DFT results

Q: What does MS2 give for chalcopyrite CdSiAs2 in I-42d?
A: The atomic volume is 23.4 Å³ per atom.

Q: What does DFT-LDA give for hexagonal Na$_3$Sb in P6$_3$/mmc?
A: The atomic volume is 27.2 Å³ per atom.
Experimentally, it has a volume of 29.48 Å³/atom (diffraction).

Task: estimate the LAK result for Fe2VSn in Fm-3m.
Answer: atomic volume 15.9 Å³ per atom
As measured, it has a volume of 13.23 Å³/atom (diffraction).

Task: estimate the PBE0 result for chalcopyrite ZnGeAs$_2$.
Answer: atomic volume 22.7 Å³ per atom
In the lab, it shows a volume of 22.40 Å³/atom (diffraction).

Q: What does RPBE give for NaInTe$_2$ in I4/mcm?
A: The atomic volume is 34.3 Å³ per atom.
Measurements on NaInTe2 (I4/mcm) find a volume of 31.53 Å³/atom (diffraction).

Q: What does r²SCAN+D3 give for CsSc(SeO$_3$)$_2$ in Pnma?
A: The atomic volume is 16.9 Å³ per atom.
In experiments on it, the volume is 17.12 Å³/atom (298 K, diffraction).

Q: What does AFQMC give for spinel ZnGa$_2$O$_4$ in Fd$\bar{3}$m (structure from r2SCAN relaxation) (remark: in a supercell of 14 atoms, carried to the infinite crystal by the RPA)?
A: The atomic volume is 10.4 Å³ per atom.

Q: What does GGA-PBE give for hexagonal LaBr$_3$ in P6$_3$/m?
A: The atomic volume is 32.3 Å³ per atom.
When it is measured, the volume is 30.98 Å³/atom (diffraction).

Q: What does AM05 give for Heusler Pd$_2$HfIn?
A: The atomic volume is 17.1 Å³ per atom.

Q: What does vdW-DF-cx give for Cr2SiO4 in Fddd?
A: The atomic volume is 10.7 Å³ per atom.
Measurements on Cr2SiO4 (Fddd) find a volume of 10.89 Å³/atom (diffraction).

Task: estimate the HSEsol result for spinel CdIn$_2$O$_4$ in Fd$\bar{3}$m.
Answer: atomic volume 13.5 Å³ per atom
In the lab, it shows a volume of 13.75 Å³/atom (diffraction).

Task: estimate the AM05 result for Heusler Ni2VSn in Fm-3m.
Answer: atomic volume 13.2 Å³ per atom
Measurements on it find a volume of 13.74 Å³/atom (diffraction).

Q: What does r²SCANh give for Ni?
A: The atomic volume is 10.5 Å³ per atom.
In experiments on it, the volume is 10.94 Å³/atom (293 K, diffraction).

Task: estimate the GGA-PBE result for C15 GdFe2 in Fd-3m.
Answer: atomic volume 16.1 Å³ per atom

Q: What does PBE+D3 give for TlGaTe$_2$ in I4/mcm?
A: The atomic volume is 30.0 Å³ per atom.
Measurements on it find a volume of 30.48 Å³/atom (diffraction).

Q: What does revPBE give for Cr$_2$AlC MAX phase in P6$_3$/mmc?
A: The atomic volume is 11.3 Å³ per atom.

Task: estimate the GGA-PBE result for OsSe2 in Pa-3.
Answer: atomic volume 18.1 Å³ per atom
In experiments on it, the volume is 17.52 Å³/atom (diffraction).

Q: What does vdW-DF2 give for Ba$_2$In$_2$Se$_5$ in Pbca?
A: The atomic volume is 34.5 Å³ per atom.
Measurements on it find a volume of 30.57 Å³/atom (diffraction).

Task: estimate the vdW-DF3-opt2 result for Ru$_3$Sn$_7$ in Im$\bar{3}$m.
Answer: atomic volume 20.9 Å³ per atom
In experiments on Ru3Sn7 (Im-3m), the volume is 20.46 Å³/atom (293 K, diffraction).

Task: estimate the optB88-vdW result for C15 LaPt$_2$ in Fd$\bar{3}$m.
Answer: atomic volume 20.3 Å³ per atom
In the lab, LaPt2 (Fd-3m) shows a volume of 19.58 Å³/atom (diffraction).

Q: What does revTPSS give for alpha-GeSe in Pnma?
A: The atomic volume is 22.6 Å³ per atom.
In the lab, GeSe (Pnma) shows a volume of 22.91 Å³/atom (diffraction).

Task: estimate the RPBE result for KGaSnSe4 in I222.
Answer: atomic volume 38.4 Å³ per atom

Q: What does HSE06 hybrid DFT give for greenockite (CdS)?
A: The atomic volume is 25.5 Å³ per atom.
As measured, CdS (P63mc) has a volume of 25.12 Å³/atom (diffraction).

Q: What does vdW-DF3-opt2 give for Tl$_3$PS$_4$ in Pnma?
A: The atomic volume is 26.6 Å³ per atom.
In the lab, it shows a volume of 26.53 Å³/atom (diffraction).